formula; space group; case; method; remark; result; lab value
tetragonal RhNb2; I4/mcm; (101) surface plane, d_slab = 8.0 Å; r2SCAN+SOC; doubtful: it includes the strain energy of another functional's geometry; surface energy 2.5 J/m2; -
triclinic SnSiTe3; P-1; In on the Sn site, substitution level 1/6; r2SCAN; -; "a 4.166 Å; b-axis lattice constant 8.011 Å; unit-cell parameter c 10.78 Å; average of the 6 shortest interatomic distances from the doping site 3.160 Å; atomic volume change ΔΩ/Ω0 -1.010 %"; -
monoclinic ordered Sn0.5Ge0.5S0.125Se0.875; Pm; neutral vacancy on the Sn sublattice (site 3 of 3), 32-atom supercell, referenced to the pure elements; LDA; -; E_form 1.7 eV; -
tetragonal ZnSrSb2; I4/mmm; -; PET-OMat-S (machine-learned potential); -; volume 28 A^3/atom; ZnSrSb2 (Pnma): volume 28.08 Å³/atom (diffraction)
tetragonal GaCu2Hf2; P4/mbm; (101) surface plane, d_slab = 13.2 Å; HSE06; -; electronic DOS in a window of about ±0.2 eV centered on the Fermi energy 0.470 states/eV per atom; -
trigonal ZnMg5O6; P-3m1; neutral vacancy on the O sublattice (site 1 of 3), 48-atom supercell, referenced to the pure elements; PBEsol; -; E_form 6.8 eV; -
ZnIn7; Fm-3m; Mg substituting for Zn, 1 in 4; r2SCAN; doubtful; electronic DOS in a window of about ±0.4 eV centered on the Fermi energy 0.508 states/eV per atom; -
ZnPo; F-43m; (110) surface, 15.5 Å film; HISS; -; calculated minimum vertical band gap 1.413 eV; -
trigonal ZnHgMgSe3; P3m1; neutral Hg on the Se site (next to 1 Mg and 3 Zn), 24-atom supercell, referenced to the pure elements; SevenNet-l3i5+D3(BJ) (machine-learned potential); -; E_form 2.6 eV; -
orthorhombic ZrSSe; Pnma; (010) surface plane, d_slab = 5.8 Å; HSE06; -; surface energy 0.9 J/m2; -
GeSi3; P-4m2; neutral Ge vacancy (site 1 of 2), 48-atom cell, Si-rich; PBEsol; doubtful: a label or description may not fit the structure that was computed; E_form 2.8 eV; -
trigonal ordered Hg0.25Zn0.75S0.75Te0.25; P3m1; -; r2SCAN; -; "calculated widest band gap in the vicinity of the Fermi level 0.226 eV; calculated energy separation between the highest filled and lowest empty states 0.226 eV"; -